Li3(N3)Br2 (space group C2/m)
functional: r2SCAN
remark: without LO-TO splitting
ω_max(Γ): 2188 cm^-1

Te₂O₃F₂ (space group Pmn2₁)
functional: r²SCAN+D4
remark: without LO-TO splitting
ω_max(Γ): 792 cm^-1

cubic perovskite NaMgF₃
functional: r2SCAN
remark: without LO-TO splitting
ω_max(Γ): 561 cm^-1

FeOCl-type ZrNI
functional: r²SCAN+D4
remark: without LO-TO splitting
ω_max(Γ): 634 cm^-1

RbTaB₂O₆ (space group Ima2)
functional: r2SCAN
remark: without LO-TO splitting
ω_max(Γ): 1438 cm^-1

RbBe₂F₅ (space group P321)
functional: r2SCAN
remark: without LO-TO splitting
ω_max(Γ): 976 cm^-1

SrClF (space group Pnma)
functional: r2SCAN
remark: without LO-TO splitting
ω_max(Γ): 304 cm^-1

BaCl2 (space group P-62m)
functional: r2SCAN
remark: without LO-TO splitting
ω_max(Γ): 220 cm^-1

NaLiZnS₂ (space group P3m1)
functional: r2SCAN
remark: without LO-TO splitting
ω_max(Γ): 441 cm^-1

LiCuZnS₂ (space group P3m1)
functional: r2SCAN
remark: without LO-TO splitting
ω_max(Γ): 310 cm^-1

KScH₂O (space group P4/mmm)
functional: r2SCAN
remark: without LO-TO splitting
ω_max(Γ): 1224 cm^-1

GeIBr (space group Pnma)
functional: r2SCAN
remark: without LO-TO splitting
ω_max(Γ): 182 cm^-1

RbI₂O₅F (space group Pc)
functional: r²SCAN+rVV10
remark: without LO-TO splitting
ω_max(Γ): 857 cm^-1

brizziite (NaSbO₃)
functional: r²SCAN+rVV10
remark: without LO-TO splitting
ω_max(Γ): 666 cm^-1

pyrite-type PtP₂
functional: r2SCAN
remark: without LO-TO splitting
ω_max(Γ): 508 cm^-1

La₂SiCl₂ (space group R3̄m)
functional: r²SCAN+D4
remark: without LO-TO splitting
ω_max(Γ): 295 cm^-1

BeBrCl (space group Cmc2₁)
functional: r²SCAN+rVV10
remark: without LO-TO splitting
ω_max(Γ): 619 cm^-1

Sr₄Bi₂O (space group I4mm)
functional: r²SCAN+rVV10
remark: without LO-TO splitting
ω_max(Γ): 287 cm^-1

BaSrHf2O6 (space group Cmcm)
functional: r2SCAN
remark: without LO-TO splitting
ω_max(Γ): 818 cm^-1

AlAsO4 (space group I-4)
functional: r2SCAN
remark: without LO-TO splitting
ω_max(Γ): 979 cm^-1

Lu2TeO6 (space group P42/mnm)
functional: HSE06
remark: without LO-TO splitting
ω_max(Γ): 781 cm^-1

LiTlCl₄ (space group I4̄)
functional: r²SCAN+rVV10
remark: without LO-TO splitting
ω_max(Γ): 358 cm^-1

Lu₃Sc₂Ga₃O₁₂ garnet
functional: r2SCAN
remark: without LO-TO splitting
ω_max(Γ): 749 cm^-1

Rb3TaO4 (space group Cm)
functional: r²SCAN+rVV10
remark: without LO-TO splitting
ω_max(Γ): 854 cm^-1

Nb₃O₇Cl (space group Pnma)
functional: r2SCAN
remark: without LO-TO splitting
ω_max(Γ): 1003 cm^-1

LiTaF₆ (space group R3̄)
functional: r2SCAN
remark: without LO-TO splitting
ω_max(Γ): 703 cm^-1

Pb2SnF6 (space group Pnma)
functional: r²SCAN+rVV10
remark: without LO-TO splitting
ω_max(Γ): 386 cm^-1

CdNb₂O₆ (space group P3̄)
functional: HSE06
remark: without LO-TO splitting
ω_max(Γ): 789 cm^-1

rutile TiO2 (space group P42/mnm)
functional: r²SCAN+rVV10
remark: without LO-TO splitting
ω_max(Γ): 820 cm^-1
expt.: highest zone-centre phonon = 826 cm⁻¹ (rutile, Raman)

monoclinic SiAs (space group C2/m)
functional: r²SCAN+rVV10
remark: without LO-TO splitting
ω_max(Γ): 521 cm^-1

MgGeF₆ (space group R3̄)
functional: r2SCAN
remark: without LO-TO splitting
ω_max(Γ): 673 cm^-1

rhombohedral BaTiO3 (space group R3m)
functional: HSE06
remark: without LO-TO splitting
ω_max(Γ): 560 cm^-1
expt.: highest zone-centre phonon = 522 cm⁻¹ (single crystal, Raman scattering)